DFT results

At the TASK level, rhombohedral lanthanum aluminium oxide shows a calculated band gap of 5.21 eV. As measured, it has a band gap of 5.6 eV (single crystal, optical measurement).
According to PET-MAD-S 1.6 (machine-learned potential), Cu2VTe2S2 [Cmm2] (remark: doubtful: it includes the strain energy of another functional's geometry) has a formation energy of -0.48 eV/atom.
At the r2SCAN level, Al2GaN2P [No. 8] shows a formation energy of -0.90 eV/atom.
According to PET-MAD-S 1.6 (machine-learned potential), SnSi2 [No. 141] has a volume of 24.6 Å³/atom.
According to HISS, FePtNi2 [F222] has a density of states within about 0.4 eV of the Fermi level of 0.316 states/eV per atom, a spin polarisation near the Fermi level of -38.70 % and a largest spin moment on one atom of 3.620 μB.
According to SevenNet-l3i5 (machine-learned potential), Sr2NiSi3 [Pmm2] (remark: without LO-TO splitting) has a highest zone-center phonon frequency of 360 cm-1.
According to r2SCAN, CoNi2Cu [R-3m] has a lattice constant a of 2.470 Å, a lattice constant c of 24.49 Å, a density of 9.238 g/cm³ and a mean distance to the nearest neighbour of 2.462 Å.
At the PBEsol level, PbSiGe6 [No. 82] (+2% biaxial strain in the (001) plane) shows a lowest optical phonon at the zone centre (negative if imaginary) of 55.81 cm⁻¹.
At the r2SCAN level, Sn2Ge3 [Imma] shows a density of states within about 0.2 eV of the Fermi level of 0.056 states/eV per atom.
According to HSE06, AuKO [No. 139] has a formation energy of -0.83 eV/atom.
At the vdW-DF-C09 level, Ga4NAs3 [Cm] shows a volume of 20.0 Å³/atom.
According to PBEsol, Ga5Sb3N6As2 [No. 156] has a density of states within about 0.4 eV of the Fermi level of 0.264 states/eV per atom.
At the r2SCAN level, AgScBaS2Te [No. 63] shows a density of 4.967 g/cm³, a mean distance to the nearest neighbour of 2.688 Å, a lattice constant a of 4.070 Å, a lattice constant b of 14.70 Å, a lattice constant c of 10.77 Å and a mean distance from Te to its 4 nearest neighbours of 2.889 Å.
According to PET-OMat-S (machine-learned potential), Nb2V3Al [R-3m] (remark: without LO-TO splitting) has a highest zone-center phonon frequency of 442 cm-1.
At the PBEsol+D3(BJ) level, Au3Ba2Ge [No. 25] (remark: doubtful: it relaxed to a cell whose proportions differ from the given one's by over 8%) shows a formation energy of -0.64 eV/atom.
According to rVV10, Bi2SrO4 [No. 12] (-2% uniaxial strain along [001]) has an energy relative to the unstrained cell of 0.715 meV/atom and a uniaxial stress, positive in tension of -0.632 GPa.